First-principles data

trigonal In₂GaAs₂Sb in P3m1, (112̄0) facet, thickness t = 8.6 Å
functional: PBE+D4
conduction band minimum below the vacuum level: 3.9 eV

rhombohedral TiSn₂Se₆ in R3̄
functional: DFT (PBE)
density of states within about 0.2 eV of the Fermi energy: 0.437 states/eV per atom

tetragonal RuCo₅Al₆ in P4/mmm
functional: revPBE
density of states within about 0.4 eV of the Fermi energy: 0.403 states/eV per atom

monoclinic ScInAl₆N₈ in Cm
functional: HSE03
remark: doubtful: it includes the strain energy of another functional's geometry
InAl₃N₄–ScAl₃N₄ mixing energy (P3m1 endmembers as reference): -6.952 meV atom⁻¹

orthorhombic PtSn₄ in Ccce
functional: PET-OMAD-S (machine-learned potential)
mean atomic volume: 23 Å3/atom
observed: volume = 23.39 Å³/atom (diffraction)

trigonal CdHg₅Te₆ in P31m, neutral Hg(Te) (site 2 of 3), calculated in a cell of 36 atoms
functional: DFT (PBEsol)
mean outward NN displacement Δr around the defect: 0.060 angstrom
maximum host-atom displacement Δr_max: 0.283 angstrom

GeIn₂Te₄, I(Te) (3-fold site) in a sheet, 1 in every 16 substituted
functional: WC
density of states within about 0.4 eV of the Fermi energy: 0.242 states/eV per atom

orthorhombic Fe₃Ni₂ in Immm, (001) facet, thickness t = 13.1 Å
functional: DFT (PBEsol)
electron work function: 4.6 eV

monoclinic PbGeSi₆C₆Sn₂ in Pm
functional: r²SCAN+SOC
remark: doubtful: it includes the strain energy of another functional's geometry
E_form: 0.3 eV per atom

orthorhombic In₂AlP₂Sb in Imm2, neutral v(In) (next to 4 P), calculated in a cell of 30 atoms
functional: HSE06 hybrid DFT
calculated widest DOS gap near the Fermi level E_F: 0.828 eV
calculated energy gap between occupied and unoccupied states: 0.000 eV
largest atomic spin magnetic moment: 0.149 μ_B

cubic BaSnO₃ in Pm3̄m
functional: r2SCAN meta-GGA
a: 4.136 angstrom
observed: a = 4.116 Å (cubic perovskite)

monoclinic TiAl₄ in C2/m, (100) facet, thickness t = 3.6 Å
functional: DFT-LDA
remark: doubtful: it includes the strain energy of another functional's geometry
E_surf: 1.7 J m⁻²